Computed values

DFT-PBE run on Fe2P-type CoNiP finished: mixing enthalpy with respect to P-62m Ni2P and P-62m Co2P = 0.968 meV per atom
DFT-PBE run on PbTiTe3 in R3m (remark: doubtful: it includes the strain energy of another functional's geometry) finished: ΔEf = -0.6 eV per atom
DFT (r2SCAN) run on cubic InN, neutral vacant In site (Va_In), 32-atom cell finished: average outward displacement of the defect's nearest neighbors = 0.245 Å, max. displacement of host atoms = 0.245 Å
WC run on Ag3Au in P-6m2 finished: average DOS within approximately ±0.4 eV of the Fermi level = 0.272 states/eV per atom
DFT (LDA) run on ThCr2Si2-type As2LaPd2(100) surface, 12.7 Å film finished: surface energy per unit area = 1.3 J m⁻²
DFT (r2SCAN) run on ilmenite NaNbO3(10-11) surface, 8.9 Å film finished: conduction band minimum below the vacuum level = 2.5 eV
DFT-PBE run on LaNbO8Si2 in I-4m2 (remark: without LO-TO splitting) finished: highest phonon wavenumber at q = 0 (without LO–TO splitting) = 1006 cm^-1
HSE06@PBE run on orthorhombic tridymite (O2Si) in C222_1, (110) surface plane, 13.2 Å film finished: conduction band minimum below the vacuum level = 4.4 eV [lab value: O2Si (amorphous): electron affinity 0.9 eV (300 K, approximate)]
DFT-PBEsol run on Al7AsP6 in Cm, neutral vacant Al site (Va_Al) (site 4 of 7), 42-atom cell (remark: doubtful) finished: M_tot per cell = 0.267 Bohr magnetons, largest local magnetic moment (spin contribution) = 0.086 Bohr magnetons
DFT (LDA) run on GaSn3Zr5 in P6_3/mcm finished: cell volume per atom = 20 Å³/atom [lab value: volume 21.21 Å³/atom (diffraction)]
DFT-PBE run on Si2Ti, (001)-oriented film, about 7 Å thick, with Al for the outermost Si finished: WF = 4.4 eV
DFT-PBEsol run on Na3SbO3 in I-43m finished: calculated max. energy gap near EF = 3.034 eV, calculated highest occupied to lowest unoccupied eigenvalue gap = 3.034 eV
DFT-PBEsol run on Co3Ir in Pm-3m finished: average DOS within approximately ±0.4 eV of the Fermi level = 1.525 states/eV per atom, spin polarisation of the electronic states near the Fermi level = -6.96 %, largest local magnetic moment (spin contribution) = 1.087 Bohr magnetons
DFT-PBEsol run on CoNi3 in I4/mmm, neutral vacant Ni site (Va_Ni) (site 2 of 2), 32-atom cell, Ni-rich finished: energy of formation = 1.9 eV
DFT (LDA) run on Hf2SSe4TeZr, nanosheet finished: conduction band minimum below the vacuum level = 5.2 eV
WC run on Ti2TaCo9 in P4/mmm, Al substituting for Co (site 4 of 4), 11.1% Al finished: average DOS within approximately ±0.4 eV of the Fermi level = 0.961 states/eV per atom
DFT-PBE run on NaY2ScS4 in C2/m finished: a-axis length = 12.76 Å, b = 3.872 Å, c-axis length = 6.763 Å, ρ_calc = 3.780 g/cc, mean nearest-neighbour distance = 2.698 Å, β angle of the conventional unit cell = 100.6 degrees
DFT-PBEsol run on dhcp Pd(0001) surface in P6_3/mmc, 11.3 Å film finished: average DOS within approximately ±0.2 eV of the Fermi level = 2.243 states/eV per atom
rSCAN run on 3C-GaP(110) surface, 15.4 Å film finished: ionization energy = 5.6 eV [lab value: ionisation energy 6.01 eV ((110) face)]
PET-OMAD-S (machine-learned potential) run on S2Ta in R-3m (remark: doubtful: it includes the strain energy of another functional's geometry) finished: ΔEf = -1.1 eV per atom [lab value: S2Ta (phase not stated): formation enthalpy -84.6 kcal/mol (298 K)]
DFT-PBE run on Fe3Co2Pt in P2/m finished: cell volume per atom = 12 Å³/atom
r2SCAN+D3(BJ) run on Li2GaPTe in P4/mmm finished: average DOS within approximately ±0.2 eV of the Fermi level = 0.226 states/eV per atom
HSE06@PBE run on wurtzite AlN(10-10) surface, 8.1 Å film finished: calculated band gap Eg = 3.8 eV [lab value: bulk AlN (wurtzite, P63mc): band gap 6.2 eV (300 K, direct)]
DFT-PBE run on monoclinic AlGaO3(100) surface, 5.8 Å film finished: conduction band minimum below the vacuum level = 3.8 eV